{"compound": "NaTbO2", "space_group": "I4_1/amd", "system": "+1% biaxial strain parallel to (001), zero out-of-plane strain", "method": "PBEsol+U", "largest atomic spin magnetic moment [μB]": 5.889}
{"compound": "epsilon-triiron nitride", "expt.": "ordered moment 2.2 μB (powder, for Fe, 4.2 K, time-of-flight neutron diffraction)", "method": "HSE12", "largest atomic spin magnetic moment [μB]": 3.191}
{"compound": "NiMoO3", "space_group": "R-3", "system": "+1% (0001) biaxial strain", "method": "HSE06", "remark": "doubtful: the run may have ended in a false, metastable or unconverged electronic or spin state", "largest atomic spin magnetic moment [μB]": 1.626}
{"compound": "NiC2N2SeS", "space_group": "Cm", "method": "TASK", "largest atomic spin magnetic moment [μB]": 1.465}
{"compound": "Ca2FeO3", "space_group": "P-3m1", "method": "r²SCAN+rVV10", "largest atomic spin magnetic moment [μB]": 3.612}
{"compound": "vanadous chloride", "space_group": "C2/m", "system": "shear strain of +4.5% between the [010] and [001] directions", "method": "r²SCAN+D3(BJ)-ATM", "largest atomic spin magnetic moment [μB]": 2.565, "strain energy E_s [meV per atom]": 0.933, "shearing stress [GPa]": 0.310}
{"compound": "ScFeO3", "space_group": "Amm2", "expt.": "ScFeO3 (R3c): ordered moment 3.71 μB (for Fe, roughly, at 5 K)", "method": "LAK", "remark": "not the ground state", "largest atomic spin magnetic moment [μB]": 4.120}
{"compound": "CaFeOS", "space_group": "P21", "system": "-1.2% biaxial strain in the (100) plane", "method": "r²SCAN+rVV10", "largest atomic spin magnetic moment [μB]": 3.185}
{"compound": "Mg2MnI6", "space_group": "C2/m", "method": "LDA", "largest atomic spin magnetic moment [μB]": 4.705}
{"compound": "VFeSb", "space_group": "P6_3/mmc", "system": "[1-100] axis strained uniaxially by +3%", "method": "WC", "remark": "doubtful", "largest atomic spin magnetic moment [μB]": 0.000, "electron spin polarization in an energy window around E_F [%]": 9.55}
{"compound": "NdHI2", "space_group": "P6_3/mmc", "method": "LDA", "largest atomic spin magnetic moment [μB]": 3.108}
{"compound": "NiGeF6", "space_group": "R-3", "method": "LDA+U", "largest atomic spin magnetic moment [μB]": 1.832}
{"compound": "PbReF6", "space_group": "R-3", "method": "HSE06", "largest atomic spin magnetic moment [μB]": 1.815}
{"compound": "CoVO3", "space_group": "Cmcm", "method": "r2SCAN", "largest atomic spin magnetic moment [μB]": 2.545}
{"compound": "Ni2GeO4", "space_group": "Fd-3m", "system": "at 12 GPa", "expt.": "Ni2GeO4 (cubic, Fd-3m) at ambient pressure: ordered moment 2.2 μB (for Ni, 4.2 K)", "method": "PBEsol", "largest atomic spin magnetic moment [μB]": 1.554}
{"compound": "NaGaVO4", "space_group": "I-4", "method": "r²SCAN+D3(BJ)", "largest atomic spin magnetic moment [μB]": 0.796}
{"compound": "HfVTi2S8", "space_group": "P3m1", "method": "rVV10", "largest atomic spin magnetic moment [μB]": 1.084}
{"compound": "ordered Hf0.5Ti0.5WO4", "space_group": "Imm2", "system": "in the HfZr2TiO8 lattice", "method": "r2SCAN", "remark": "doubtful", "largest atomic spin magnetic moment [μB]": 0.680}
{"compound": "CsNaMoCl6", "space_group": "P312", "system": "+1.2% (0001) biaxial strain", "method": "r²SCAN+rVV10", "largest atomic spin magnetic moment [μB]": 1.522}
{"compound": "MgVI4", "space_group": "R-3m", "system": "+3.6% uniaxial strain along [11-20], other dimensions held", "method": "r²SCAN+rVV10", "largest atomic spin magnetic moment [μB]": 2.829}
{"compound": "Bi2CrInO6", "space_group": "R3", "method": "r²SCAN+rVV10", "largest atomic spin magnetic moment [μB]": 2.557}
{"compound": "LiSrCuF6", "space_group": "P312", "system": "+0.75% uniaxial strain along [1-100]", "method": "WC", "largest atomic spin magnetic moment [μB]": 1.114}
{"compound": "NiGeO3", "space_group": "R3c", "method": "HLE16", "remark": "not the ground state", "largest atomic spin magnetic moment [μB]": 1.482}
{"compound": "ilmenite-type MnNiO3", "space_group": "R-3", "expt.": "ordered moment 2.2 μB (for Mn, neutron diffraction)", "method": "LDA", "largest atomic spin magnetic moment [μB]": 2.355}
{"compound": "Ca5VO6", "space_group": "C2/m", "method": "PBEsol", "remark": "not the ground state", "largest atomic spin magnetic moment [μB]": 2.244}
{"compound": "GdOF", "space_group": "P4/nmm", "method": "LDA", "largest atomic spin magnetic moment [μB]": 6.890}
{"compound": "Rb2CrF5", "space_group": "P4/mmm", "method": "HSE03", "largest atomic spin magnetic moment [μB]": 2.559}
{"compound": "Li2MnSnSe4", "space_group": "I-4", "system": "-1.5% biaxial strain in the (001) plane", "method": "PBEsol+U+SOC", "largest atomic spin magnetic moment [μB]": 4.564, "magnitude of the largest atomic orbital magnetic moment [μB]": 0.006}
{"compound": "iron(IV) chloride", "space_group": "Cmmm", "method": "r²SCAN+rVV10", "largest atomic spin magnetic moment [μB]": 3.380}
{"compound": "Cs2MoF5", "space_group": "P4/mmm", "system": "+1.5% biaxial strain parallel to (001), zero out-of-plane strain", "method": "PBEsol", "remark": "not the ground state", "largest atomic spin magnetic moment [μB]": 1.871, "strain energy E_s [meV per atom]": 1.177, "average in-plane stress (σ_xx + σ_yy)/2 (tensile > 0) [GPa]": 0.537}
{"compound": "Cu2NiSiO4", "space_group": "P2/m", "system": "[001] axis strained uniaxially by -0.8%", "method": "r2SCAN", "largest atomic spin magnetic moment [μB]": 1.635, "strain energy E_s [meV per atom]": 0.574, "σ_uniaxial (tensile > 0) [GPa]": -2.286}
{"compound": "Hf2ZrVN4", "space_group": "P4mm", "method": "r2SCAN", "remark": "not the ground state; doubtful", "largest atomic spin magnetic moment [μB]": 1.845}